First-principles data

beryllium zinc sulfide BeZn$_{2}$S$_{3}$ in #156, ε$_{biax}$ = +2% in the (10-10) plane
functional: DFT-PBEsol
average electron effective mass: 0.21 m0

zinc-blende ZnSe in F-43m, +1% biaxial strain in the (110) plane
functional: DFT (LDA)
volume: 22.5 Å³/atom
lab value: unstrained ZnSe (F-43m): volume = 22.55 Å³/atom (diffraction)

6H-SiC in #186, uniaxial strain ∥ [0001]: +1.6%, transverse dimensions constant
functional: DFT-PBEsol
E$_{strain}$: 4.376 meV atom⁻¹
σ (uniaxial, tension positive): 8.431 GPa

InAl$_{2}$P$_{2}$As in #119
functional: HSE06@PBE
theoretical minimum direct band gap: 2.524 eV

Be5Pt in F-43m
functional: DFT (LDA)
remark: without LO-TO splitting
maximum zone-center phonon frequency (no LO-TO splitting): 892 cm-1

Ir-Cu-Al compound IrCuAl in #156
functional: DFT-PBEsol
volume: 13.4 Å³/atom

YAlN2 in P3m1, +3% biaxial strain in the (0001) plane
functional: DFT-PBEsol
a: 3.566 Å
lattice constant c: 5.235 Å
mass density: 4.145 g/cc
mean nearest-neighbor separation: 1.991 Å
minimum distance from Al to its nearest neighbors: 1.855 Å
longest Al–X distance (X = first-shell neighbor): 2.100 Å

Cr3Si-type Ti$_{3}$Pt
functional: DFT-PBEsol
enthalpy of formation: -0.68 eV per atom